Simulation summary

| compound | symmetry | case | functional | volume [Å³/atom] | observed |
|---|---|---|---|---|---|
| ordered GaTe0.5Se0.5 | #187 | -2.4% uniaxial strain along [11-20] | rVV10 | 28 | - |
| SrAl2Te4 | #97 | - | MACE-MPA-0 (machine-learned potential) | 34 | - |
| Rb4RuO4 | #12 | - | r²SCAN | 21 | - |
| ZrTiGe | #129 | - | PBEsol | 18 | - |
| Ba3As2 | #164 | - | WC | 37 | - |
| Cu2GeS2Te | #44 | +1% uniaxial strain along [010] | SevenNet-l3i5 (machine-learned potential) | 22 | - |
| Zr2SSeTe2 | #156 | - | vdW-DF3-opt2 | 27 | - |
| Cu2Sb-type MnAlGe | P4/nmm | +1% uniaxial strain along [001] | r2SCAN+rVV10 | 15 | unstrained MnAlGe (P4/nmm): volume = 15.15 Å³/atom (diffraction) |